Computed values

Within LDA, the point defect Y_Zr in C15 Zn2Zr in Fd-3m (1 out of 8) (remark: doubtful: it includes the strain energy of another functional's geometry) is found to have a substitution energy E_sub of 0.21 eV.

Within GGA-PBE, ZrHfCo4SiGe3 in Amm2 is found to have a density of electronic states g(E) within roughly 0.4 eV on either side of the Fermi level of 0.693 states/eV per atom and an E_mix (ref. Co4HfZrSi4 and Co4HfZrGe4, both Cmmm) of 1.237 meV atom⁻¹.

The point defect Ti_In in InBP2 in R3m (1 out of 7) was studied in PET-OMat-S (machine-learned potential), where its substitution energy E_sub equals -2.45 eV.

Within LAK, the point defect Ti_Zr^{0} in ZrTi3N4 (zirconium titanium nitride) in Pm-3m (32-atom supercell, elemental reference states) (remark: doubtful: it includes the strain energy of another functional's geometry) is found to have a formation energy E_f of -0.73 eV.

Within PET-MAD-S 1.6 (machine-learned potential), the point defect Vac_Al^{0} (site 2 of 2) in dhcp aluminium (48-atom supercell, elemental reference states) is found to have a formation energy E_f of 0.73 eV.

Within PBE+D3(BJ), InSb3Se3Te3 in Cm is found to have a mean interlayer spacing ⟨d⟩ of 9.610 Å.

Within SCAN, the (010) surface of Cd2HgSTe2 in Imm2 (6.7 Å film) (remark: doubtful: it includes the strain energy of another functional's geometry) is found to have a surface energy of 0.26 J/m^2.

KSbSe2 in P2/c was studied in GGA-PBEsol, where its harmonic average of the effective mass of holes over crystal directions equals 1.306 mₑ.

Within GGA-PBEsol, a (001) slab of magnesium monoxide (MgO) in Fm-3m (8.4 Å thick film) is found to have an ionisation energy of 5.28 eV. In experiments on MgO (Fm-3m), the ionisation energy is 9.1 eV (UPS).

Ca2OsH6 (calcium osmium hydride) in Fm-3m was studied in GGA-PBE, where its average volume per atom equals 10.6 A^3/atom.

Within GGA-PBE, PtP2SnSe6 in C2 is found to have a calculated VBM–CBM gap of 0.58 eV.

The point defect Zn_i^{0} in lithium zinc antimonide (LiZnSb) in Cmc21 (24-atom supercell, elemental reference states) was studied in GGA-PBE (remark: doubtful: it includes the strain energy of another functional's geometry), where its formation energy E_f equals 2.14 eV.

beta-plumbous fluoride was studied in LDA, where its average volume per atom equals 16.3 A^3/atom. Measurements on PbF2 (Fm-3m) find a volume of 17.46 Å³/atom (diffraction).

The (110) surface of LiH in Fm-3m (8.5 Å film) was studied in GGA-PBE, where its calculated VBM–CBM gap equals 3.20 eV.

A neutral N vacancy (next to 4 Ga) in Ga2AlN3 in I-4m2 (30-atom cell) was studied in GGA-PBE, where its total magnetic moment per cell equals 0.960 μ_B and its highest spin magnetic moment among all atomic sites equals 0.080 μ_B.

Within HSEsol, a (11-20) slab of GaAlP2 (gallium aluminum phosphide) in R3m (11.6 Å thick film) is found to have an E_vac − E_CBM of 4.27 eV.

The point defect Nb_Ti in titanium monosilicide (TiSi) in Cmmm (1 out of 16) was studied in GGA-PBE, where its substitution energy E_sub equals 0.40 eV.

Within GGA-PBEsol, the point defect Ag_Mn in MgMnTe2 (magnesium manganese telluride) in P-4m2 (1 out of 8) is found to have a total magnetic moment per cell of 4 μ_B and a highest spin magnetic moment among all atomic sites of 4.331 μ_B.

Within GGA-PBE, a neutral La vacancy in rhombohedral LaFeO3 in R-3c (30-atom cell) is found to have a total magnetic moment per cell of 0.996 μ_B and a highest spin magnetic moment among all atomic sites of 3.561 μ_B.

A (110) slab of zinc-blende iron mononitride in F-43m (8.9 Å thick film) was studied in RPBE (remark: doubtful: it includes the strain energy of another functional's geometry), where its surface energy equals 1.25 J/m^2.

BiSbS2I2 in Pmn21 was studied in r2SCAN+D3(BJ), where its average volume per atom equals 30.6 A^3/atom.

Within GGA-PBE, Au substituting for Mg in MgHfSi2O7 in C2 (1 in 4) is found to have an a of 6.692 Å, a lattice parameter b of 8.542 Å, a cell length c of 4.766 Å, an average distance from the impurity site to the 6 nearest atoms of 2.445 Å and a relative change in volume per atom of 2.131 %.

Within PET-MAD-S 1.6 (machine-learned potential), rock-salt HfC in Fm-3m is found to have an average volume per atom of 12.5 A^3/atom.

dicerium trioxide (Ce2O3) in P-3m1 was studied in MACE-MPA-0 (machine-learned potential), where its average volume per atom equals 15.2 A^3/atom. In the lab, Ce2O3 (P321) shows a volume of 15.80 Å³/atom (diffraction).